| formula | symmetry | case | theory | result | observed |
|---|---|---|---|---|---|
| Ge₂Sc₂Te₅ | P3̄m1 | uniaxially strained by -1.5% along [11̄00] | GLLB-SC | theoretical minimum direct band gap 1.123 eV | - |
| Cl₂F₂K₂Zn | I4/mmm | - | PBE0@PBE | theoretical minimum direct band gap 6.931 eV | - |
| GeHfO₈SiZr | I4̄ | - | HSE06 hybrid DFT | theoretical minimum direct band gap 6.360 eV | - |
| ordered GaTe₀.₅Se₀.₅ | - | two-dimensional crystal, isotropic in-plane strain of +0.5% | HSE06 hybrid DFT | theoretical minimum direct band gap 1.979 eV | - |
| ferroelectric LiO₃Ta | R3c | (0001)-plane biaxial strain: +0.5% | PBE0@PBE | theoretical minimum direct band gap 6.264 eV | unstrained LiO3Ta (R3c): smallest direct gap 4.9 eV (298 K) |
| rhombohedral BiFeO3 | R3c | at 8 GPa | HSE06 hybrid DFT | theoretical minimum direct band gap 3.453 eV; largest local magnetic moment (spin contribution) 4.099 μB | BiFeO3 (R3c): ordered moment 3.9 μB (for Fe, give or take 0.2, including the spin that spreads onto neighbouring oxygen, at 5 K, by inelastic neutron scattering, on a single crystal) |
| Ge3SSeTe | Cm | +6.75% shear strain between [010] and [001] | PBE0@PBE | theoretical minimum direct band gap 1.330 eV | - |
| wurtzite CdTe | P63mc | - | r2SCAN meta-GGA | theoretical minimum direct band gap 1.211 eV | CdTe (P63mc): band gap 1.47 eV (film, UV-Vis absorption) |
| Na2HCl | R-3m | - | DFT (PBEsol) | theoretical minimum direct band gap 3.998 eV | - |
| CdCl₆Si | - | two-dimensional crystal | HSE06+D3(BJ) | theoretical minimum direct band gap 5.231 eV | - |
| ordered Ge₀.₇₅Si₀.₂₅ | C2/m | - | DFT (PBE) | theoretical minimum direct band gap 0.423 eV | - |
| wurtzite CuI | P63mc | - | HSE06+D3(BJ) | theoretical minimum direct band gap 2.629 eV | CuI (F-43m): band gap 2.95 eV (298 K) |
| AlAs₄B₄N | R3m | - | HSE06 hybrid DFT | theoretical minimum direct band gap 1.810 eV | - |
| Ge₆Si₅Zr | P3m1 | - | r2SCAN meta-GGA | theoretical minimum direct band gap 0.800 eV | - |
| ordered Hf₀.₅Zr₀.₅O₂ | Pc | (010)-plane biaxial strain: +1.5% | DFT (PBE) | theoretical minimum direct band gap 4.057 eV | - |
| GeBiSbS4 | R3m | +2% biaxial strain in the (0001) plane | DFT-LDA | theoretical minimum direct band gap 0.380 eV | - |
| SrCaS2 | P4/mmm | - | r2SCAN meta-GGA | theoretical minimum direct band gap 2.852 eV | - |
| ideal β-cristobalite GeO₂ | - | (110)-plane biaxial strain: +1% | PBE+D3(BJ) | theoretical minimum direct band gap 2.286 eV | unstrained GeO2 (rutile, P42/mnm): band gap 4.6 eV |
| niobium oxide (Nb₂O₅) | P2/m | - | PBE0@PBE | theoretical minimum direct band gap 4.974 eV | Nb2O5 (orthorhombic, Pbam): band gap 3.5 eV |
| beryllium zinc oxide (BeZnO₂) | P3m1 | uniaxially strained by -1.5% along [11̄00] | GW (G0W0@PBE) | theoretical minimum direct band gap 3.995 eV | - |
| BeO | Fm-3m | - | HSE06@PBE | theoretical minimum direct band gap 10.66 eV | BeO (wurtzite, P63mc): band gap 10.6 eV |
| cubic O₃SrTi | - | - | GW (G0W0@PBEsol) | theoretical minimum direct band gap 3.847 eV | smallest direct gap 3.75 eV (cubic perovskite) |
| HfLaNO₂ | Pmma | - | r2SCAN meta-GGA | theoretical minimum direct band gap 1.696 eV | HfLaNO2 (Pnma): band gap 3.35 eV |
| indium scandium oxide (InSc₃O₆) | R3̄ | - | HSE06 hybrid DFT | theoretical minimum direct band gap 5.490 eV | - |
| ordered CdSe₀.₂₅Te₀.₇₅ | R3m | at a pressure of 4 GPa | DFT (PBEsol) | theoretical minimum direct band gap 0.542 eV | - |
| MoO3 | - | sheet, -0.5% uniaxial strain in its plane, at right angles to a shortest lattice vector | r2SCAN meta-GGA | theoretical minimum direct band gap 3.025 eV | - |
| ordered Sn₀.₅Si₀.₅O₂ | P2 | +3% [100] uniaxial strain, lateral dimensions fixed | r2SCAN meta-GGA | theoretical minimum direct band gap 2.708 eV | - |
| magnesium zinc oxide (MgZn₂O₃) | P6₃mc | - | HSE06@PBE | theoretical minimum direct band gap 3.189 eV | MgZn2O3 (alloy, P63mc): band gap 3.99 eV (film, optical transmission) |
| InAlN2 | P3m1 | - | GW (G0W0@PBE) | theoretical minimum direct band gap 1.380 eV | Al0.5In0.5N (alloy, wurtzite, P63mc): optical gap 2.56 eV (film, sputtered on sapphire, degenerate n-type 10^20-10^21 cm-3, Burstein-Moss shifted) |
| cubic AlF₃ | - | uniaxially strained by +1.5% along [001] | GW (G0W0@LDA) | theoretical minimum direct band gap 13.21 eV | unstrained AlF3 (R-3c): band gap 11.0 eV (approximate value) |
| rutile O₂Sn | P4₂/mnm | (001)-plane biaxial strain: +2% | GW (G0W0@PBE) | theoretical minimum direct band gap 2.243 eV | O2Sn (P42/mnm): band gap 3.6 eV (n-type) |
| indium gallium oxide (InGaO₃) | Cm | - | PBE0@PBE | theoretical minimum direct band gap 3.627 eV | InGaO3 (β-Ga2O3 type, C2/m): band gap 3.3 eV (approximate) |